{"formula": "MgTiZnGa intermetallic", "sg": "Pmmm", "xc": "r2SCAN+D3(BJ)-ATM", "cell volume per atom [A^3/atom]": 15.8}
{"formula": "Al3B2As5", "sg": "R3m", "xc": "PBEsol", "cell volume per atom [A^3/atom]": 19.1}
{"formula": "silver lanthanum fluoride (AgLaF4)", "sg": "P4/mmm", "xc": "PBEsol", "cell volume per atom [A^3/atom]": 15.6}
{"formula": "Pb4Zn2Se5Te", "sg": "P-3m1", "xc": "r2SCAN+SOC", "cell volume per atom [A^3/atom]": 26.4}
{"formula": "CsCl-type CoSi", "sg": "Pm-3m", "xc": "PBEsol", "cell volume per atom [A^3/atom]": 10.4}
{"formula": "Ni2CuIn intermetallic", "sg": "Pmmm", "xc": "r²SCAN", "cell volume per atom [A^3/atom]": 13.0}
{"formula": "Tl2Pb2S3", "sg": "C2/m", "xc": "r2SCAN+rVV10+SOC", "cell volume per atom [A^3/atom]": 27.5}
{"formula": "LaPd2In intermetallic", "sg": "R-3m", "xc": "PET-OMAD-S (machine-learned potential)", "cell volume per atom [A^3/atom]": 21.8, "lab value": "LaPd2In (P63/mmc): volume = 21.84 Å³/atom (293 K, diffraction)"}
{"formula": "Pb4S3Se", "sg": "C2/m", "xc": "AM05", "cell volume per atom [A^3/atom]": 26.5}
{"formula": "yttrium nickel germanide (YNi2Ge2)", "sg": "Fmmm", "xc": "PBEsol", "cell volume per atom [A^3/atom]": 15.6}
{"formula": "ScMo2Al4 intermetallic", "sg": "I4/mmm", "xc": "HSE06", "cell volume per atom [A^3/atom]": 16.4}
{"formula": "Ba2RuBO6", "sg": "Fm-3m", "xc": "PBEsol", "remark": "not the ground state; doubtful", "cell volume per atom [A^3/atom]": 11.1}
{"formula": "K2H2Se", "sg": "C2/c", "xc": "r2SCAN+SOC", "cell volume per atom [A^3/atom]": 22.8}
{"formula": "NaGaGeSe4", "sg": "I-4", "xc": "vdW-DF3-opt2", "cell volume per atom [A^3/atom]": 27.1}
{"formula": "Ru", "sg": "Pm-3n", "xc": "r²SCAN", "cell volume per atom [A^3/atom]": 13.9, "lab value": "Ru (P63/mmc): volume = 13.55 Å³/atom (diffraction)"}
{"formula": "copper tin sulfide (Cu2SnS3)", "sg": "Imm2", "xc": "PBEsol", "cell volume per atom [A^3/atom]": 19.5, "lab value": "Cu2SnS3 (Cc): volume = 20.11 Å³/atom (diffraction)"}
{"formula": "SiBiSe3", "sg": "P-31m", "xc": "LDA", "cell volume per atom [A^3/atom]": 25.8}
{"formula": "Ag2Ga2STe3", "sg": "C2", "case": "at 1.5 GPa", "xc": "LDA", "cell volume per atom [A^3/atom]": 25.9}
{"formula": "scandium germanide (ScGe)", "sg": "Cmcm", "case": "(001) biaxial strain, ε = +0.8%", "xc": "LDA", "cell volume per atom [A^3/atom]": 18.2}
{"formula": "La2PtAl3 intermetallic", "sg": "R-3m", "xc": "MS2", "cell volume per atom [A^3/atom]": 20.7}
{"formula": "LaPd4Au intermetallic", "sg": "Cmmm", "xc": "PBEsol", "cell volume per atom [A^3/atom]": 18.4}
{"formula": "TaNbCo6", "sg": "Fm-3m", "xc": "vdW-DF-cx", "cell volume per atom [A^3/atom]": 11.6}
{"formula": "CuPd2Sn intermetallic", "sg": "Fm-3m", "xc": "HISS+SOC", "cell volume per atom [A^3/atom]": 15.3}
{"formula": "WIr2 intermetallic", "sg": "Cmcm", "xc": "r²SCAN", "cell volume per atom [A^3/atom]": 14.6}